| Compound | Space group | Case | Functional | Remark | Result | experiment |
|---|---|---|---|---|---|---|
| 1T-SnSe2 | P-3m1 | +2% uniaxial strain along [0001], other dimensions held | r2SCAN+D3(BJ) | - | strain energy per atom 0.733 meV per atom; applied uniaxial stress (σ > 0 for tension) 0.489 GPa | - |
| Y-Zr-Cu-Ga compound YZrCu<sub>2</sub>Ga<sub>2</sub> | P-6m2, hexagonal | - | r2SCAN | - | formation enthalpy -0.6 eV/atom | - |
| LaTaN<sub>2</sub>O | Pmc2<sub>1</sub>, orthorhombic | - | r2SCAN | - | a-axis lattice constant 4.083 Å; cell length b 5.685 Å; c-axis lattice parameter 5.745 Å; theoretical density 9.061 g/cm^3; average nearest-neighbor distance 2.077 Å | - |
| hafnium zinc germanide (HfZn<sub>2</sub>Ge) | P4/mmm, tetragonal | - | PBEsol | - | C<sub>13</sub> 79.20 GPa; C<sub>33</sub> 158.5 GPa; C<sub>44</sub> 63.50 GPa; direction-averaged Drude plasma frequency 6.669 eV; bare in-plane plasma frequency ω<sub>p</sub>,ab 6.836 eV; intraband plasma energy for polarisation parallel to the c axis 6.322 eV | - |
| CaIrPtSi2 | I-4m2 | - | MACE-MPA-0 (machine-learned potential) | - | B<sub>0</sub> 112 GPa | - |
| Mo<sub>4</sub>S<sub>3</sub>SeTe<sub>4</sub> | P3m1, trigonal | - | r2SCAN+rVV10 | - | C<sub>44</sub> 14.84 GPa; isotropic Poisson ratio (VRH) 0.204 | - |
| calcium scandium titanium oxide (CaSc<sub>2</sub>TiO<sub>6</sub>) | R3, rhombohedral | - | r2SCAN | - | hole eff. mass (directional harmonic avg.) 2.052 m_0 | - |
| lithium strontium copper fluoride (LiSrCuF<sub>6</sub>) | P312, trigonal | +1.5% [1-100] uniaxial strain | WC | - | net magnetic moment μ 0.2 μB/atom | - |
| tin hafnium fluoride (SnHfF<sub>6</sub>) | Fm-3m, cubic | - | WC | - | computed direct band gap 4.702 eV | - |
| Ni-Cu-Sn compound NiCu<sub>5</sub>Sn<sub>2</sub> | Amm2, orthorhombic | - | r2SCAN | - | resistivity ρ at 300 K 9 μΩ cm | - |
| NaGaAs | C2/m | -1% biaxial strain in the (001) plane | HSE06 | - | a-axis lattice constant 9.667 Å; cell length b 3.970 Å; c-axis lattice parameter 7.347 Å; theoretical density 4.005 g/cm^3; average nearest-neighbor distance 2.646 Å; shortest As–neighbor distance in the first coordination shell 2.517 Å | - |
| rocksalt thallium bromide | - | - | r2SCAN | - | ⟨ε<sub>∞</sub>⟩ 4.517; zero-frequency electronic refractive index (directional average) 2.125; extraordinary minus ordinary refractive index 0.000 | TlBr (Pm-3m): electronic permittivity 5.64 (2 K); TlBr (cubic, Pm-3m): refractive index 2.418 (at 589 nm) |
| TaSi<sub>4</sub>C<sub>3</sub>Ge<sub>2</sub> | Cm, monoclinic | - | r2SCAN+rVV10 | - | computed band gap E<sub>g</sub> 0.0 eV | - |
| beryllium zinc sulfide (BeZnS<sub>2</sub>) | Pmn2<sub>1</sub>, orthorhombic | - | PET-OMAD-S (machine-learned potential) | without LO-TO splitting | highest phonon wavenumber at q = 0 (without LO–TO splitting) 584 cm-1 | - |
| Ca4NPSe | Cmcm | - | PBEsol | - | average volume per atom 22 Å³ per atom | - |
| Cr-Cu compound CrCu<sub>3</sub> | Pm-3m, cubic | - | OFR2 | - | average volume per atom 12 Å³ per atom | - |
| lead bismuth selenide (Pb<sub>3</sub>Bi<sub>2</sub>Se<sub>6</sub>) | R-3m, rhombohedral | - | r2SCAN+rVV10 | - | hole eff. mass (directional harmonic avg.) 0.325 m_0 | - |
| molybdenum ruthenium silicide (MoRuSi) | I4mm, tetragonal | - | r2SCAN+D3(BJ)-ATM | - | DOS within ~0.2 eV of E<sub>F</sub> 0.556 states/eV per atom; mean carrier speed at the Fermi energy 3.971 10⁵ m/s; direction-averaged Drude plasma frequency 4.829 eV; bare in-plane plasma frequency ω<sub>p</sub>,ab 5.295 eV; intraband plasma energy for polarisation parallel to the c axis 3.726 eV; ⟨ρλ⟩ (orientational average) 10.37 10⁻¹⁶ Ω m² | - |
| HfCu3S4 | P-43m | - | PBEsol | - | computed band gap E<sub>g</sub> 0.0 eV | - |
| Ni-Cu compound NiCu<sub>7</sub> | Fm-3m, cubic | cell parameters taken from PdCu<sub>7</sub> | PBEsol | - | net magnetic moment μ 0.0 μB/atom | - |
| Ca-Au-In-Ga compound CaAuInGa | C2/m, monoclinic | - | r2SCAN | - | a-axis lattice constant 10.54 Å; cell length b 4.526 Å; c-axis lattice parameter 7.246 Å; theoretical density 8.110 g/cm^3; average nearest-neighbor distance 2.815 Å; interaxial angle β in the conventional cell 92.36 ° | - |
| In-Lu-Zn compound InLuZn | P-62m, hexagonal | - | rev-vdW-DF2 | - | average volume per atom 21 Å³ per atom | - |
| CoNiGeSi | Pmc2<sub>1</sub>, orthorhombic | cell parameters taken from PdNiGeSi | PBEsol | - | resistivity ρ at 300 K 66 μΩ cm | - |
| NiAs-type SnCu | P6<sub>3</sub>/mmc, hexagonal | +1% (0001) biaxial strain | HISS | - | DOS within ~0.2 eV of E<sub>F</sub> 0.250 states/eV per atom; mean carrier speed at the Fermi energy 14.12 10⁵ m/s | - |
| Mn-Ga compound MnGa<sub>12</sub> | Im-3, cubic | - | PBEsol | - | DOS within ~0.4 eV of E<sub>F</sub> 0.354 states/eV per atom; spin polarization near the Fermi level 0.91 %; G<sub>Hill</sub> 48.26 GPa; VRH Young's modulus 119.5 GPa; C<sub>11</sub> 138.6 GPa; C<sub>12</sub> 44.98 GPa | - |
| delafossite AgAlO2 | R-3m | +3% shear strain between [0001] and [11-20] | r2SCANh | - | computed band gap E<sub>g</sub> 2.6 eV | unstrained AgAlO2 (3-layer polytype, R-3m): band gap 3.2 eV (powder, diffuse reflectance) |
| MoPdNi2Ge2 | P4mm | -1.5% uniaxial strain along [001] | rev-vdW-DF2 | - | computed band gap E<sub>g</sub> 0.0 eV | - |
| NaSr<sub>2</sub>AcTe<sub>2</sub>Se<sub>2</sub> | P2/m, monoclinic | - | r2SCAN | - | static k value 14 | - |
| Al2ZrO5 | Cmcm | +1% biaxial strain in the (001) plane | r2SCAN | - | strain energy per atom 2.164 meV per atom; average of the two in-plane principal stresses (tension taken as positive) 3.088 GPa | - |
| Ba-Ni-Pt compound Ba<sub>4</sub>NiPt | P2/m, monoclinic | - | r2SCAN | - | theoretical density 4.966 g/cm^3; average nearest-neighbor distance 3.103 Å; mean separation ⟨d⟩ between platinum and its 6 closest neighbors 3.120 Å; mean separation ⟨d⟩ between nickel and its 6 closest neighbors 3.100 Å | - |
| Cd<sub>2</sub>AlNO<sub>2</sub> | Cmc2<sub>1</sub>, orthorhombic | - | PBEsol | - | lowest Γ-point phonon frequency excluding acoustic modes (imaginary reported as negative) 69.94 cm-1 | - |
| Sc2TeS | R3m | -1% biaxial strain in the (11-20) plane | vdW-DF | - | average volume per atom 22 Å³ per atom | - |